{"formula": "SrZnPF", "sg": "P4/nmm", "xc": "GGA-PBE", "V/N [Å³/atom]": 19, "expt.": "volume = 18.31 Å³/atom (diffraction)"}
{"formula": "BaSrPd4As4", "sg": "C2/m", "case": "neutral As vacancy (site 2 of 2), 30-atom cell", "xc": "r²SCAN", "near-Fermi-level density of states (DOS, window half-width ≈ 0.4 eV) [states/eV per atom]": 0.449}
{"formula": "ordered Hf0.5Zr0.5Cl4", "sg": "P2", "xc": "r²SCAN", "calculated band-gap energy [eV]": 4.0}
{"formula": "SrHfC3N6", "sg": "R3", "case": "Sc_Sr defect, 1 in 4", "xc": "GGA-PBEsol", "total magnetic moment per cell [μ_B]": 0.997, "largest on-site spin moment [μ_B]": 0.212}
{"formula": "Ru4AlGe3", "sg": "Im-3m", "xc": "GGA-PBEsol", "remark": "doubtful: it includes the strain energy of another functional's geometry", "energy of mixing ΔE_mix (reference states: RuGe and RuAl, both in space group Pm-3m) [meV/atom]": -26.22}
{"formula": "Fe6Co5Ni", "sg": "Pmmm", "xc": "EAM (force field)", "GH [GPa]": 63.65, "Young's modulus E in the Hill approximation [GPa]": 170.5, "Poisson's ratio (Hill)": 0.340}
{"formula": "InGa2Al3N6", "sg": "Cm", "case": "neutral V_Al defect (site 3 of 3), 36-atom cell", "xc": "r²SCAN", "avg. 1NN radial relaxation around the defect (+ outward, − inward) [Å]": 0.236, "maximum displacement of a host atom from its unrelaxed position [Å]": 0.272}
{"formula": "LuRu3B2", "sg": "P6/mmm", "xc": "GGA-PBE", "near-Fermi-level density of states (DOS, window half-width ≈ 0.4 eV) [states/eV per atom]": 0.653}